BeMgO₂ in Cm by HSE06@PBE → calculated bandgap 6.01 eV
LiNaH₄N₂ in Fdd2 by HSE06 → calculated bandgap 3.72 eV
Cd2SSe in R3m, (11-20) surface, 6.4 Å film by HSE06 → calculated bandgap 2.51 eV
NbNO in C2/m by PBEsol → calculated bandgap 1.72 eV; vs expt.: NbNO (P21/c): band gap = 2.1 eV (film)
(0 0 1) α-cristobalite-like CO₂ surface, 16.9 Å film by B3LYP → calculated bandgap 7.95 eV
tetradymite-type Sb₂SeTe₂, 2D slab, 1 layer by RPBE+D3(BJ) → calculated bandgap 0.75 eV; vs expt.: bulk Sb2SeTe2 (R-3m): band gap = 0.34 eV (296 K, optical transmission)
(1 0 0) Pd₂LaAs₂ surface in I4/mmm, 10.6 Å film by PBE → calculated bandgap 0.00 eV; vs expt.: bulk Pd2LaAs2 (ThCr2Si2 type, collapsed tetragonal, I4/mmm): band gap = 0 eV (a metal, no gap)
RuCuAl4 in R-3m by r2SCAN → calculated bandgap 0.00 eV